Crystal & Space group & System & observed & Theory & Remark & Volume [A^3/atom] \\
\hline
NbTa3 & Cmmm & - & - & DFT-PBEsol & - & 17.7 \\
ordered Ga$_{0.5}$Al$_{0.5}$Sb & P3m1, trigonal & - & - & PBE+D3 & - & 29.7 \\
Al$_3$PAs$_2$ & I$\bar{4}$m2, tetragonal & - & - & DFT (LDA) & - & 21.5 \\
GeTi$_3$O$_8$ & Pmmm, orthorhombic & - & - & DFT-PBEsol & - & 10.1 \\
In$_6$P$_3$As$_2$Sb & P$\bar{4}$m2, tetragonal & - & - & DFT-PBEsol & - & 27.8 \\
half-Heusler ZrCoBi & - & - & - & DFT-PBEsol & - & 19.3 \\
silver chromium diselenide (AgCrSe$_2$) & R3m, rhombohedral & biaxial ε$_∥$ = +1%, (0001) plane & unstrained AgCrSe2 (R3m): volume 20.66 Å³/atom (4 K, diffraction) & PBE+U & - & 22.4 \\
Ti$_2$TaNb$_2$N$_5$ & C2/m, monoclinic & - & - & SevenNet-l3i5 (machine-learned potential) & - & 10.4 \\
Sr3CrN3 & P63/m & - & - & DFT-PBE & - & 19.8 \\
Ge2SiC & P3m1 & at 4 GPa & - & DFT-PBE & - & 17.4 \\
tetragonal tungsten trioxide & P4/nmm, tetragonal & - & volume 13.83 Å³/atom (diffraction) & PET-MAD-S 1.6 (machine-learned potential) & - & 13.9 \\
ordered AlTe$_{0.5}$Se$_{0.5}$ & R3m, rhombohedral & - & - & DFT (LDA) & - & 26.6 \\
HgV2P4O14 & P-1 & -3% biaxial strain in the (010) plane & unstrained HgV2P4O14 (P-1): volume 12.29 Å³/atom (diffraction) & AM05 & doubtful & 11.6 \\
ZrIrSi$_2$ & Pmn2$_1$, orthorhombic & - & - & PET-MAD-S 1.6 (machine-learned potential) & - & 15.4 \\
GaAl3O6 & Cm & +0.75% biaxial strain in the (001) plane & - & PET-MAD-S 1.6 (machine-learned potential) & - & 9.8 \\
HfRu2VO8 & P-4m2 & - & - & DFT-PBEsol & - & 12.1 \\